Calculated properties

- IrCoCuAl (F-43m): GGA-PBE volume 12.7 Å³/atom
- tetragonal GeSiO4 (P-421m), biaxially strained by -1.2% in the (100) plane: GGA-PBEsol volume 8.6 Å³/atom
- wurtzite GaAs, uniaxial strain ∥ [0001]: +1.5%: GFN1-xTB (tight binding) volume 24.3 Å³/atom [experiment: unstrained GaAs (F-43m): volume 22.59 Å³/atom (diffraction)]
- W3MoSe8 (Pmm2), -0.75% biaxial strain in the (010) plane: PBE+D3(BJ) volume 19.5 Å³/atom